First-principles data

Formula, Symmetry, System, Theory, Remark, Magnetic moment [μB per atom], experiment
Mn2PdZn, "P4/mmm, tetragonal", (001) in-plane biaxial strain of +1%, PBE, -, 0.00, -
Ti3Co5B2, P4/mbm, -, PBE, -, 0.00, -
H4FeMnO4, P2/m, -, r2SCAN+rVV10, not the ground state, 0.90, -
MnCoSb4, P2/m, +1% uniaxial strain along [100], PBEsol, -, 0.31, -
Ta2Cr3NbC6, "Pmmm, orthorhombic", -0.75% uniaxial deformation along [010], LAK, -, 0.62, -
RuCoNi, I4mm, -, SCAN, doubtful, 0.92, -
CsKFe4As4, Cmmm, -1.5% uniaxial strain along [100], PBE, -, 0.32, -
spinel Sc2MnSe4, -, "-4.5% [001] uniaxial strain, lateral dimensions fixed", r²SCAN, -, 0.71, "unstrained Sc2MnSe4 (Fd-3m): saturation moment per atom = 0.6786 μB (single crystal, in a saturating field, 0.5 K, pulsed-field magnetization to 23 T)"
Zr2FeSe2S2, "Cm, monoclinic", (001) in-plane biaxial strain of +1%, PBEsol, -, 0.29, -
Mn3ZnSSe3, Pm, -, PBE, -, 1.87, -
L10 FePd, "P4/mmm, tetragonal", -, r²SCAN, -, 1.74, "Fe0.5Pd0.5 (alloy, Fm-3m): saturation moment per atom = 1.586 μB"
antiperovskite Co3SnC, -, -, r²SCAN, -, 0.59, -
Cs4HgNi3F12, "R-3m, rhombohedral", -, HSE03, -, 0.30, -
CuZn2O3, "Cm, monoclinic", -, PBEsol, -, 0.06, -
Sr3Mn10O17, "R-3m, rhombohedral", -, PBE+U, -, 1.40, -
SrCo6Si6, "Ibam, orthorhombic", -, PBE, -, 0.00, -
RbK3Mn2F12, "P-4m2, tetragonal", -, PBE+U, -, 0.33, -
Mn2PBiS6, -, freestanding sheet, LDA, -, 0.75, -
Mn3AuZn2, "Cmmm, orthorhombic", -, RPBE, -, 1.66, -
SrMn2O5, "C2, monoclinic", -, r²SCAN, -, 0.77, -
FeCo5Pd2, P3m1, -, LDA, -, 1.36, -
La2NiVO6, P21/c, -, r²SCAN, -, 0.30, -
Pd3Ni4, "R-3m, rhombohedral", FM ordering, WC, -, 0.51, -
TiTa8AlC6, "P-6m2, hexagonal", -, PBE, -, 0.03, -